Simulation summary

HgPbO₃ in R32, no. 155, +1% isotropic strain within the (0001) plane / LAK (remark: doubtful) / density of states within about 0.2 eV of the Fermi level: 0.081 states/eV per atom
ThRu₂Si₂ in I4/mmm, no. 139 / r2SCAN / volume: 17.3 Å³/atom
ordered Hf₀.₅Ti₀.₅Ge₀.₅Si₁.₅ in C2, no. 5, -2.4% isotropic strain within the (010) plane / PET-OMat-S (machine-learned potential) / volume: 15.2 Å³/atom
ε-TiH2 in I4/mmm, -1.6% biaxial strain in the (001) plane / PBEsol / lowest optical phonon at the zone centre (negative if imaginary): 1160 cm⁻¹
LaLuNb2O8 in C2 / HSE06@PBE / theoretical smallest direct gap: 5.746 eV
germanium monosulfide, 2D sheet, constrained to the GeSe lattice / optB88-vdW / electron affinity: 3.71 eV
Ba₂ZrSnO₆ in P4/mmm, no. 123, uniaxial strain ε = -1% along [001] / rigid-ion Morse (force field) / energy relative to the unstrained cell: 1.298 meV/atom / uniaxial stress, positive in tension: -2.917 GPa
zinc-blende GaBi in F-43m, +1% uniaxial strain along [110] / PW91 / density of states within about 0.2 eV of the Fermi level: 0.096 states/eV per atom
EuPd₂Sn₂ in P4/nmm, no. 129 / PBEsol / net magnetic moment: 1.38 μB/atom
AuSn in P3m1, no. 156 / PBE / density: 10.40 g/cm³ / mean distance to the nearest neighbour: 2.892 Å / lattice constant a: 4.279 Å / lattice constant c: 19.06 Å / mean distance from the Sn site to its first shell of neighbours: 3.129 Å; vs experiment: AuSn (δ, NiAs type, P63/mmc): density 11.74 g/cm³
InGa3AlSb5 in R3m, -2% biaxial strain in the (0001) plane / revTPSS / volume: 29.3 Å³/atom
ordered Mg₀.₅Zn₀.₅S₀.₅Se₀.₅ in P3m1, no. 156, +2.4% isotropic strain within the (0001) plane / PBE / mean electron effective mass: 0.15 m_e
NbW3Si8 in Immm / PET-OMat-S (machine-learned potential) (remark: without LO-TO splitting) / highest zone-center phonon frequency: 415 cm-1
vanadium nitride in P-6m2, no. 187, constrained to the WN lattice / PBE (remark: doubtful) / density of states within about 0.2 eV of the Fermi level: 0.141 states/eV per atom
LaNi₃ in R-3m, no. 166, uniaxial strain ε = -2% along [1-100] / PET-OMat-S (machine-learned potential) / volume: 15.2 Å³/atom; vs experiment: unstrained LaNi3 (R-3m): volume 15.56 Å³/atom (diffraction)
BiSbSeTe₂, 2D sheet, +0.8% in-plane uniaxial strain perpendicular to the shortest lattice vector / PBEsol / theoretical smallest direct gap: 0.996 eV
BaSrCdAs₂ in P3m1, no. 156 / PBEsol / shear modulus (Hill average): 18.83 GPa / Young's modulus (Hill average): 49.14 GPa / elastic constant C11: 72.11 GPa / elastic constant C12: 35.62 GPa / elastic constant C13: 29.21 GPa / elastic constant C33: 52.10 GPa
zinc indium sulfide in I-4, no. 82 / PET-OMAD-S (machine-learned potential) / volume: 23.4 Å³/atom; vs experiment: ZnIn2S4 (R3m): volume 22.65 Å³/atom (diffraction)
ordered NiGe₀.₅Si₀.₅ in P2₁, no. 4, -0.5% isotropic strain within the (001) plane / PBEsol / density of states within about 0.2 eV of the Fermi level: 0.359 states/eV per atom / energy relative to the unstrained cell: 0.328 meV/atom / mean in-plane stress, positive in tension: -0.806 GPa
ordered Ge₀.₈₇₅Sn₀.₁₂₅ in P3m1, no. 156 / PBEsol / formation energy: 0.04 eV/atom
YScGaN₃ in P3m1, no. 156, uniaxial strain ε = -1% along [11-20] / revPBE / theoretical band gap: 0.79 eV
Na₂CoFeO₄ in P-3m1, no. 164 / PBE / formation energy: -1.33 eV/atom
ordered Ge₀.₅Si₂.₅N₄ in Pm, no. 6, uniaxial strain ε = +2.4% along [001] / GFN1-xTB (tight binding) / energy relative to the unstrained cell: 4.584 meV/atom / uniaxial stress, positive in tension: 5.361 GPa
Sb2Se2Te in R-3m, +2% biaxial strain in the (0001) plane / PBE+D3(BJ) (remark: without LO-TO splitting) / highest zone-center phonon frequency: 184 cm-1
AuSiAs in F-43m / MACE-MPA-0 (machine-learned potential) / volume: 20.2 Å³/atom
ScAlO3 in C2/m, +0.8% biaxial strain in the (001) plane / PBE / energy relative to the unstrained cell: 1.493 meV/atom / mean in-plane stress, positive in tension: 2.573 GPa
La₂NiSiO₆ in P-1, no. 2 / r2SCAN (remark: doubtful: it includes the strain energy of another functional's geometry) / formation energy: -3.05 eV/atom
silicon pyrophosphate in P6₃/m, no. 176, (0001) biaxial strain, ε_∥ = +3%, ε_⊥ = 0 / PBEsol / mean distance to the nearest neighbour: 1.554 Å / shortest distance from O to its first shell of neighbours: 1.523 Å / longest distance from O to its first shell of neighbours: 1.577 Å
cubic perovskite rubidium magnesium fluoride in Pm-3m, no. 221 / PET-OMat-S+D3(BJ) (machine-learned potential) / volume: 13.7 Å³/atom
In3PAs2 in C222 / PBEsol / formation energy: -0.21 eV/atom
ZnCdHgSe₃ in P3m1, no. 156 / PET-OMat-S (machine-learned potential) (remark: without LO-TO splitting) / highest zone-center phonon frequency: 203 cm-1
InWO₃ in Pm-3m, no. 221, uniaxial strain ε = -0.75% along [001] / PET-OMat-S (machine-learned potential) / volume: 13.4 Å³/atom